Computed values

Calculations on MoSi2-type AlAu2 in I4/mmm, no. 139 with PBEsol yield a lattice parameter a of 3.327 Å, a ρ_calc of 14.30 g cm⁻³ and a mean nearest-neighbor separation of 2.728 Å.
With PBEsol, we obtain for Sr2RuFeO6 in P4/mmm, no. 123 (uniaxial strain ∥ [110]: +1.5%) a lattice parameter a of 5.543 Å, a unit-cell edge length c of 3.783 Å, a ρ_calc of 6.118 g cm⁻³, a mean nearest-neighbor separation of 2.078 Å, a shortest Sr nearest-neighbour distance of 2.710 Å and a maximum distance from Sr to its first-shell neighbors of 2.771 Å.
Calculations on Fe5CoSe6 in P-3m1, no. 164 (uniaxial strain ∥ [11-20]: +1.5%) with PBE yield a lattice parameter a of 3.800 Å, a unit-cell edge length c of 15.11 Å, a ρ_calc of 7.062 g cm⁻³, a mean nearest-neighbor separation of 2.480 Å, a shortest Se nearest-neighbour distance of 2.494 Å and a maximum distance from Se to its first-shell neighbors of 2.602 Å.
Calculations on Rb3Na2Br5 in I4/mmm (at 8 GPa) with PBE yield a lattice parameter a of 4.296 Å, a unit-cell edge length c of 30.07 Å, a ρ_calc of 4.200 g cm⁻³, a mean nearest-neighbor separation of 2.918 Å, a shortest Na nearest-neighbour distance of 2.753 Å and a maximum distance from Na to its first-shell neighbors of 3.046 Å.
With PBE, we obtain for ordered Mg0.8Zn0.2O in I4/m, no. 87 a lattice parameter a of 6.753 Å, a unit-cell edge length c of 4.266 Å, a ρ_calc of 4.141 g cm⁻³ and a mean nearest-neighbor separation of 2.118 Å.
With PBEsol, we obtain for a 2D sheet of sodium hexachloroniobate (remark: doubtful) a lattice parameter a of 6.495 Å, a lattice parameter b of 6.862 Å, a thickness excluding van der Waals radii of 9.275 Å, a shortest Na nearest-neighbour distance of 2.799 Å and a maximum distance from Na to its first-shell neighbors of 2.925 Å.
With PBEsol, we obtain for Fe4ZnB4Si in Cmmm, no. 65 (in the ferromagnetic phase) a lattice parameter a of 2.918 Å, a lattice parameter b of 10.61 Å, a unit-cell edge length c of 5.599 Å, a ρ_calc of 6.900 g cm⁻³ and a mean nearest-neighbor separation of 1.969 Å.
With PBEsol, we obtain for VPtNi in Imm2 a lattice parameter a of 2.652 Å, a lattice parameter b of 3.616 Å, a unit-cell edge length c of 7.914 Å, a ρ_calc of 13.33 g cm⁻³ and a mean nearest-neighbor separation of 2.575 Å.
With PBE+D3(BJ), we obtain for BiVS4 in P2/m (+1.5% uniaxial strain along [010]) a lattice parameter a of 5.245 Å, a lattice parameter b of 3.559 Å, a unit-cell edge length c of 6.559 Å, a ρ_calc of 5.273 g cm⁻³, a mean nearest-neighbor separation of 2.421 Å and a shortest Bi nearest-neighbour distance of 2.719 Å.
Calculations on Sn2OH2 in C2/m, no. 12 (-0.75% isotropic strain within the (010) plane) with rev-vdW-DF2 yield a lattice parameter a of 8.982 Å, a lattice parameter b of 7.705 Å, a unit-cell edge length c of 4.842 Å, a ρ_calc of 5.082 g cm⁻³, a mean nearest-neighbor separation of 2.002 Å and a shortest Sn nearest-neighbour distance of 1.923 Å.
Calculations on CsCl-type TiAu with PBEsol yield a lattice parameter a of 3.229 Å, a ρ_calc of 12.08 g cm⁻³ and a mean nearest-neighbor separation of 2.796 Å. In the lab, it shows a = 3.254 Å (diffraction).
Calculations on Ni2AuSn in Cmcm, no. 63 (uniaxial strain ∥ [100]: -2.4%) with PBEsol yield a lattice parameter a of 5.921 Å, a lattice parameter b of 8.896 Å, a unit-cell edge length c of 4.322 Å, a ρ_calc of 12.64 g cm⁻³, a mean nearest-neighbor separation of 2.597 Å and a shortest Sn nearest-neighbour distance of 2.594 Å.
With PBEsol, we obtain for lithium niobate in C2/m, no. 12 a lattice parameter a of 5.026 Å, a lattice parameter b of 9.624 Å, a unit-cell edge length c of 5.046 Å, a ρ_calc of 4.110 g cm⁻³, a mean nearest-neighbor separation of 1.968 Å and a lattice parameter β (conventional cell) of 101.8 degrees. In experiments on LiNbO3 (R3c), the density is 4700 kg/m³ (single crystal, trigonal 3m).
Calculations on TiPdGe in P-62m (-1% biaxial strain in the (0001) plane) with PBEsol yield a lattice parameter a of 6.492 Å, a unit-cell edge length c of 3.735 Å, a ρ_calc of 8.292 g cm⁻³, a mean nearest-neighbor separation of 2.537 Å, a shortest Ti nearest-neighbour distance of 2.692 Å and a maximum distance from Ti to its first-shell neighbors of 3.004 Å. As measured, unstrained TiPdGe (P-62m) has a = 6.603, c = 3.7 Å (X-ray diffraction).
Calculations on Nb2Mo4IrPt in Pm (+0.8% uniaxial strain along [010]) with LDA yield a lattice parameter a of 4.969 Å, a lattice parameter b of 5.006 Å, a unit-cell edge length c of 4.981 Å, a ρ_calc of 12.83 g cm⁻³, a mean nearest-neighbor separation of 2.539 Å and a shortest Pt nearest-neighbour distance of 2.767 Å.
With r2SCAN, we obtain for MoAg in Cmmm, no. 65 (-0.8% isotropic strain within the (100) plane) a lattice parameter a of 3.421 Å, a lattice parameter b of 4.037 Å, a unit-cell edge length c of 4.675 Å, a ρ_calc of 10.48 g cm⁻³, a mean nearest-neighbor separation of 2.646 Å and a shortest Mo nearest-neighbour distance of 2.646 Å.
Calculations on α-tantalum hemicarbide (-0.5% isotropic strain within the (0001) plane) with PBEsol yield a lattice parameter a of 3.082 Å, a unit-cell edge length c of 4.937 Å, a ρ_calc of 15.29 g cm⁻³, a mean nearest-neighbor separation of 2.175 Å, a shortest Ta nearest-neighbour distance of 2.175 Å and a maximum distance from Ta to its first-shell neighbors of 2.175 Å. When unstrained Ta2C (P-3m1) is measured, the density is 15.04 g/cm³ (X-ray). When unstrained Ta2C (hexagonal, P-3m1) is measured, a = 3.1, c = 4.93 Å.
Calculations on InSbSe3 in R3m with r2SCAN+D3(BJ) yield a lattice parameter a of 4.001 Å, a unit-cell edge length c of 28.41 Å, a ρ_calc of 5.989 g cm⁻³, a mean nearest-neighbor separation of 2.755 Å, a shortest In nearest-neighbour distance of 2.665 Å and a maximum distance from In to its first-shell neighbors of 2.911 Å. In the lab, InSbSe3 (α, orthorhombic) shows a density of 6.07 g/cm³.
Calculations on K4Cd2CS2 in P4/mmm, no. 123 (pressurized to 1.5 GPa) with PBE yield a lattice parameter a of 4.899 Å, a unit-cell edge length c of 9.809 Å, a ρ_calc of 3.226 g cm⁻³, a mean nearest-neighbor separation of 2.853 Å, a shortest S nearest-neighbour distance of 3.053 Å and a maximum distance from S to its first-shell neighbors of 3.057 Å.
Calculations on Cs3Mn2O2F7 in C2/c, no. 15 with PBE+U yield a lattice parameter a of 6.413 Å, a lattice parameter b of 11.03 Å, a unit-cell edge length c of 15.51 Å and a lattice parameter β (conventional cell) of 92.50 degrees.
Calculations on Zn4ZrSb2As2 in P4/mmm, no. 123 (-1.5% isotropic strain within the (001) plane) with PBEsol yield a lattice parameter a of 3.876 Å, a unit-cell edge length c of 12.79 Å, a ρ_calc of 6.447 g cm⁻³, a mean nearest-neighbor separation of 2.638 Å, a shortest Zn nearest-neighbour distance of 2.602 Å and a maximum distance from Zn to its first-shell neighbors of 2.741 Å.
Calculations on Si3C2Ge in Cm with r2SCAN yield a lattice parameter a of 12.10 Å, a lattice parameter b of 3.294 Å, a unit-cell edge length c of 8.296 Å, a ρ_calc of 3.784 g cm⁻³, a mean nearest-neighbor separation of 1.976 Å and a lattice parameter β (conventional cell) of 106.1 degrees.
Calculations on rubidium tin bromide in Pm-3m, no. 221 with PBE yield a lattice parameter a of 5.879 Å, a ρ_calc of 3.627 g cm⁻³, a mean nearest-neighbor separation of 3.183 Å, a shortest Rb nearest-neighbour distance of 4.157 Å and a maximum distance from Rb to its first-shell neighbors of 4.157 Å.
Calculations on TaWTi6C8 in P2/m, no. 10 (uniaxial strain ∥ [010]: -2.25%) with PBEsol yield a lattice parameter a of 5.315 Å, a lattice parameter b of 2.985 Å, a unit-cell edge length c of 10.20 Å, a ρ_calc of 7.801 g cm⁻³, a mean nearest-neighbor separation of 2.138 Å and a shortest C nearest-neighbour distance of 2.125 Å.